[PBE] α-Ti in P63/mmc, +0.5% biaxial strain in the (0001) plane: ε_⊥ (normal to the (0001) plane) = -0.433 %
[PBEsol] ZrTaWC3 in P-3m1, -2.4% uniaxial strain along [1-100], other dimensions held: theoretical band gap = 0.00 eV
[SevenNet-0 (machine-learned potential)] TiSiP2O in Cc: Debye temperature Θ_D from the average sound velocity = 286.9 K
[PBEsol] MnFe2 in C2/m, +0.75% biaxial strain in the (001) plane (remark: doubtful): strain energy per atom = 1.825 meV atom⁻¹
[PET-OMat-S (machine-learned potential)] MgAgAs-type ErNiSb, -0.75% biaxial strain in the (001) plane: strain energy per atom = 1.579 meV atom⁻¹, mean in-plane stress (negative in compression) = -1.636 GPa
[rev-vdW-DF2] CuWS3Se in P3m1, at 3 GPa: length of lattice vector a = 3.229 Å, c lattice constant = 11.28 Å, ρ = 6.887 g/cm³, average nearest-neighbor distance = 2.384 Å, average nearest-neighbor distance at the 6-coordinate Cu site = 2.373 Å
[r²SCAN] zinc-blende SiGe in F-43m: average volume per atom = 21.3 Å³/atom
[LDA] cubic germanium monosulfide in Fm-3m: longitudinal sound speed in the polycrystalline material = 5.697 km/s, polycrystalline transverse sound velocity = 3.480 km/s, Debye temperature Θ_D from the average sound velocity = 432.2 K
[rev-vdW-DF2] CrTaS2Se2 in P3m1, -0.75% biaxial strain in the (0001) plane: average volume per atom = 18.8 Å³/atom
[PBE] Al3N2P in P3m1: length of lattice vector a = 3.328 Å, c lattice constant = 8.450 Å, ρ = 2.867 g/cm³, average nearest-neighbor distance = 1.980 Å
[PBEsol] Ti3Pt3Ga2B in Amm2 (remark: doubtful): b-axis lattice constant = 11.44 Å
[PBEsol] BaZn2Sn2 in P4/nmm, +1% biaxial strain in the (001) plane: strain energy per atom = 0.767 meV atom⁻¹, mean in-plane stress (negative in compression) = 0.762 GPa
[PET-MAD-S 1.6+D3(BJ) (machine-learned potential)] In2Ga2SSe3 in P3m1 (remark: without LO-TO splitting): maximum zone-center phonon frequency (no LO-TO splitting) = 303 cm⁻¹
[MACE-MPA-0 (machine-learned potential)] CdFeTe2 in P-4m2: bulk elastic modulus = 41 GPa
[PBEsol] ThCo2H2 in P6/mmm: ΔE_f = -0.31 eV per atom
[PBE] ZrSi3C4 in P3m1: hole effective mass m_h* harmonically averaged over directions = 2.132 m_e
[MACE-MPA-0 (machine-learned potential)] ZrSnSi2O8 in Pm: lowest zone-centre optic mode frequency (negative when imaginary) = 119.5 cm⁻¹
[AM05] L10 iron platinum, at 10 GPa: N(E) within ~0.2 eV of E_F = 0.644 states/eV per atom, Fermi velocity averaged over the Fermi surface = 4.977 10⁵ m/s, spin polarisation near the Fermi level = -27.93 %, max. atomic spin moment m_s = 2.755 Bohr magnetons; vs experimental value: FePt (P4/mmm): ordered moment = 2.8 μB (for Fe, by neutron diffraction, on a bulk sample)
[PBE] Li2TaNbO6 in R3, +1.2% biaxial strain in the (0001) plane: length of lattice vector a = 5.251 Å, c lattice constant = 13.87 Å, ρ = 5.773 g/cm³, average nearest-neighbor distance = 1.950 Å, minimum first-shell distance around Ta = 1.915 Å, largest Ta–ligand distance in the first coordination shell = 2.118 Å
[PW91] ditungsten nitride in P-31m, -1% biaxial strain in the (0001) plane (remark: doubtful): N(E) within ~0.2 eV of E_F = 0.590 states/eV per atom
[PBEsol] BiSbTe3, 2D form: E_vac − E_CBM = 4.33 eV
[rev-vdW-DF2] rutile TiO2 in P42/mnm, +4.5% shear strain between [001] and [100]: theoretical minimum direct band gap = 1.760 eV; vs experimental value: unstrained TiO2 (rutile, P42/mnm): smallest direct gap = 3.2 eV
[PBE] Sb2SeTe2, 2D form, +2.4% biaxial strain in its plane: E_vac − E_CBM = 4.74 eV
[PBE0@PBE] zirconium disulfide in P21/c, -1.6% biaxial strain in the (010) plane: theoretical minimum direct band gap = 2.518 eV